| crystal | symmetry | theory | cell volume per atom [Å3/atom] | measured |
|---|---|---|---|---|
| rutile VO2 | P42/mnm | PBE | 10 | volume 9.77 Å³/atom (diffraction) |
| Be₂AlGa₃O₈ (beryllium aluminum gallium oxide) | Pm | PBE | 11 | - |
| α-NaAlO2 | R-3m | r2SCAN | 9 | - |
| Ba5Ta2Nb2O15 | P-3m1 | r2SCAN | 14 | - |
| B3 aluminum arsenide | - | GFN1-xTB (tight binding) | 22 | volume 22.67 Å³/atom (diffraction) |
| Mg₂Li₃NiIn₂ intermetallic | P4̄m2 | PBE | 17 | - |
| LaNi2Ge2 | I4/mmm | LDA | 16 | - |
| Cd4Zn2Te5S | P1 | PET-MAD-S 1.6+D3(BJ) (machine-learned potential) | 30 | - |
| Mg₄SnSiO₈ | F4̄3m | r2SCAN | 10 | - |
| Pb3SiC2 | P3m1 | rev-vdW-DF2 | 21 | - |
| Cd₄Te₃S | P4̄3m | PET-OMAD-S (machine-learned potential) | 32 | - |
| CsK3Pd2Cl8 | Fmmm | PBEsol | 31 | - |
| GeSiO₄ | P2₁ | PBE | 15 | - |
| γ-indium monoselenide | - | PET-OMAD-S+D3(BJ) (machine-learned potential) | 27 | - |
| ZrGeSi₄N₈ | P1 | GFN1-xTB (tight binding) | 11 | - |
| BaGeO3 | P212121 | rigid-ion Morse (force field) | 18 | - |
| Cs3V2CrF12 | Amm2 | PET-OMat-S (machine-learned potential) | 19 | - |
| m-zirconia | - | PBEsol | 12 | volume 11.88 Å³/atom (diffraction) |
| 3R-gallium selenide | - | r2SCAN+D4 | 25 | GaSe (P63/mmc): volume 24.13 Å³/atom (diffraction) |
| Sm3InN | Pm-3m | r2SCAN | 25 | volume 23.64 Å³/atom (diffraction) |
| Ti2N2O | Cmc21 | MACE-MPA-0 (machine-learned potential) | 17 | - |
| Sn₃SiO₈ | Pmmm | PBE | 11 | - |
| SnGeSSe₃ | Cm | PBE+D3(BJ) | 23 | - |
| C54 titanium disilicide | - | r2SCAN | 14 | volume 14.14 Å³/atom (diffraction) |